Computed values

At the r²SCAN level, hexagonal YCuSi (space group P6̄m2, no. 187) shows a r2SCAN electron-phonon resistivity at room temperature in the lowest-resistivity direction of 21.49 uOhm cm, a ratio of the largest to the smallest principal resistivity calculated with r2SCAN of 1.59, a ρ_ph(77 K) from Ziman's formula with r2SCAN of 3.45 uOhm cm, a phonon-limited (1/ρ)(dρ/dT) at room temperature from r2SCAN of 0.37 % per K, a Drude momentum relaxation time at room temperature calculated with r²SCAN of 10.5 fs and a Drude plasma frequency calculated with r2SCAN of 4.35 eV.
According to BEEF-vdW, monoclinic SrCa₂C₃S (space group P2₁, no. 4) has a volume per atom of 18.6 Å3/atom.
According to optB86b-vdW, tetragonal CuGaCl₄ (space group P4̄2c, no. 112) has a volume per atom of 23.9 Å3/atom. Measurements on it find a volume of 24.90 Å³/atom (288 K, diffraction).
At the r2SCAN+rVV10, from the Fermi surface level, WTe2Br (space group Pmmn) shows an average plasma frequency of 2.81 eV.
According to vdW-DF3-opt2, tetragonal Ca₄ICl₃F₄ (space group P4mm, no. 99) has a ΔH_f of -3.27 eV/atom.
At the r2SCAN+rVV10 level, NbOI2 (space group P-1) shows a low-frequency dielectric constant of 15.6.
At the r²SCAN level, RbLiF2 (space group I-42d) shows a ΔH_f of -2.98 eV/atom.
According to r2SCAN+rVV10, hexagonal CsMgSb (space group P6₃/mmc, no. 194) has a crystal density of 3.83 g/cm³, an energy relative to the most stable decomposition products of 135 meV per atom and a cohesive energy of the solid of 2.42 eV/atom.
At the HSE level, rhombohedral BaAl₂O(BO₃)₂ (space group R32, no. 155) shows a calculated min. direct gap of 6.42 eV, a crystal density of 3.02 g/cm³ and an energy relative to the most stable decomposition products of -2 meV per atom. When it is measured, the optical gap is 6.19 eV.
At the r²SCAN level, monoclinic Y₂GeO₅ (space group C2/c, no. 15) shows a net magnetization of 0.00 μ_B/atom.
At the Boltzmann transport with scattering in proportion to the density of states (r2SCAN's bands fitted to HSE06's, with spin-orbit coupling) level, Li2MgH4 (space group Cmmm) (temperature: 600, bands: hse06, doping: 21) shows a Seebeck coefficient at 600 K and an electron concentration of 10²¹ cm⁻³ with a scattering rate proportional to the density of states of -24 μV K⁻¹ and a thermoelectric power for 10²¹ holes/cm³ at 600 K assuming a relaxation time inversely proportional to the density of states of 97 μV K⁻¹.
At the r2SCAN+rVV10 level, MoIn10S2 (space group P3m1) shows a volume per atom of 24.0 Å3/atom.
At the derived from G0W0 from r2SCAN (with r2SCAN's spin-orbit coupling added) level, orthorhombic SbSCl (space group Pna2₁, no. 33) shows a calculated absolute deviation of the G0W0 bandgap with spin-orbit coupling from 1.7 eV of 0.93 eV.
According to an optimally tuned hybrid, graphitic C₃N₄ (space group P6̄m2, no. 187) has a calculated energy gap of 3.68 eV.
At the PET-OMAD, harmonic, on a structure that the potential relaxed and DFT didn't level, C14 Laves phase YTc₂ (at: M) shows a wavenumber of the lowest-lying q = 0 optical phonon computed with an ML potential (negative for an unstable mode) of 84 cm-1, a maximum phonon frequency at Γ from a machine-learned interatomic potential (no NAC) of 245 cm-1, a phonon ω_min over cell-doubling q (ML potential, < 0 if imaginary) of 41 cm-1, a most negative phonon frequency (MLIP, 0 if no imaginary modes) of 0 cm-1, a highest phonon wavenumber calculated with a machine-learning force field of 245 cm-1 and an average phonon frequency from a machine-learning interatomic potential of 153 cm-1.
At the PET-OMAD level, hexagonal TaSb (space group P6̄m2, no. 187) shows a temperature derivative of pressure at constant volume and 300 K from a machine-learned interatomic potential of 2.71 MPa/K.